Calculated properties

Within rVV10, h-BN (space group P63/mmc) (+1.5% uniaxial strain along [1-100], other dimensions held) is found to have an electron effective mass of 0.55 electron masses.

O<sub>9</sub>Ru<sub>2</sub>SnSr<sub>3</sub> (space group Cmmm, #65) was studied in MACE-MPA-0 (machine-learned potential) (remark: without LO-TO splitting), where its highest zone-center phonon equals 745 cm⁻¹.

Within LDA, rock salt NSc is found to have a volume of 10.9 Å³ per atom. When NSc (Fm-3m) is measured, the volume is 11.39 Å³/atom (diffraction).

InH2F (space group P4/mmm) was studied in PET-MAD-S 1.6 (machine-learned potential) (remark: without LO-TO splitting), where its highest zone-center phonon equals 1669 cm⁻¹.

N<sub>3</sub>Sc<sub>2</sub>Y (space group P-3m1, #164) was studied in r2SCAN, where its elastic constant C33 equals 411.0 GPa, its elastic constant C44 equals 145.4 GPa, its Poisson's ratio (Hill average) equals 0.198, its longitudinal speed of sound in a polycrystal equals 8.927 km/s, its transverse speed of sound in a polycrystal equals 5.480 km/s and its elastic Debye temperature equals 776.8 K.

AlPS<sub>4</sub> (space group I222, #23) (ε<sub>biax</sub> = +2.4% in the (001) plane) was studied in r²SCAN+D3(BJ) (remark: without LO-TO splitting), where its highest zone-center phonon equals 580 cm⁻¹.

Within RPBE, C<sub>12</sub>Zr (space group Fm-3m, #225) (lattice parameters set to ZrB<sub>12</sub> values) is found to have a density of states within about 0.4 eV of the Fermi level of 0.483 states/eV per atom.

Al<sub>6</sub>As<sub>5</sub>P (space group Pm, #6) (biaxially strained by -4.5% in the (001) plane, cell otherwise fixed) was studied in PBEsol, where its electron effective mass equals 0.29 electron masses.

Within PBEsol, W2Mo (space group P-3m1) (-1.5% biaxial strain in the (0001) plane) is found to have a lowest optical phonon at the zone centre (negative if imaginary) of 167.2 cm⁻¹.

CGe<sub>2</sub>Si (space group R3m, #160) was studied in PBEsol, where its density of states within about 0.2 eV of the Fermi level equals 0.273 states/eV per atom and its mean Fermi velocity equals 8.707 10⁵ m/s.

WZr (space group Cmmm, #65) was studied in RPBE, where its density of states within about 0.2 eV of the Fermi level equals 1.268 states/eV per atom, its mean Fermi velocity equals 4.922 10⁵ m/s, its shear modulus (Hill average) equals 48.25 GPa, its Young's modulus (Hill average) equals 132.2 GPa, its Poisson's ratio (Hill average) equals 0.369 and its longitudinal speed of sound in a polycrystal equals 4.396 km/s.

Cl<sub>4</sub>Hf (space group P2/c, #13) (uniaxial [001] strain of -2%) was studied in PBE+D3(BJ), where its lattice constant a equals 6.274 Å, its lattice constant b equals 7.471 Å, its lattice constant c equals 6.052 Å, its density equals 3.931 g/cm³, its mean distance to the nearest neighbour equals 2.372 Å and its shortest distance from Hf to its first shell of neighbours equals 2.308 Å. As measured, Cl4Hf (P2/c) has a = 6.327, b = 7.377, c = 6.2 Å (diffraction, on the paper's own axes). As measured, unstrained Cl4Hf (P2/c) has a density of 3.9 g/cm³.

Within r2SCAN, AlN<sub>2</sub>Y (space group P4/mmm, #123) is found to have a volume of 12.1 Å³ per atom.

Within PBEsol, MgF2 (space group P63/mmc) is found to have an elastic constant C33 of 327.3 GPa and an elastic constant C44 of 21.52 GPa.

CoGe2 (space group Cmce) (+1% uniaxial strain along [010]) was studied in PET-MAD-S 1.6 (machine-learned potential), where its volume equals 14.1 Å³ per atom.

Ni<sub>7</sub>Si<sub>4</sub> (space group P-6m2, #187) (ε<sub>biax</sub> = +1% in the (0001) plane) was studied in PBEsol, where its volume equals 11.3 Å³ per atom.

Within r²SCAN+rVV10, CrBr3 (space group R-3) (-1.5% biaxial strain in the (0001) plane, other dimensions held) is found to have a largest spin moment on one atom of 3.032 μB. Measurements on unstrained CrBr3 (rhombohedral BiI3 type, R-3) find an ordered moment of 2.83 μB (for Cr, polarized neutron diffraction).

Within PBE, Mg<sub>2</sub>Sb<sub>2</sub>Sr (space group P-3m1, #164) is found to have a calculated smallest direct gap of 1.502 eV.

Cu<sub>2</sub>NiPt (space group Cmmm, #65) was studied in PBE, where its formation energy equals -0.03 eV per atom.

CdMg<sub>2</sub>Se<sub>4</sub>Zn (space group Pm, #6) (uniaxial [100] strain of +2%) was studied in revPBE, where its volume equals 27.8 Å³ per atom.

Cl<sub>2</sub>La<sub>2</sub>P<sub>2</sub>Sr (space group Cc, #9) (ε<sub>biax</sub> = +0.5% in the (001) plane) was studied in HSE06@PBE, where its calculated band gap equals 1.89 eV.

K2NiF4-type O<sub>4</sub>RuSr<sub>2</sub> (ε<sub>biax</sub> = +1% in the (100) plane) was studied in PET-OMat-S (machine-learned potential), where its volume equals 14.2 Å³ per atom. Experiment gives unstrained O4RuSr2 (I4/mmm) a volume of 13.60 Å³/atom (diffraction).

Within LDA, a sheet of Ge2S2TeSe (+0.8% biaxial strain in its plane) is found to have a density of states within about 0.2 eV of the Fermi level of 0.310 states/eV per atom, an energy relative to the unstrained cell of 1.195 meV/atom and a mean in-plane stress, positive in tension of 0.846 N/m.

C<sub>2</sub>WZr (space group P-6m2, #187) (ε<sub>biax</sub> = +1% in the (0001) plane) was studied in PBE, where its volume equals 11.9 Å³ per atom.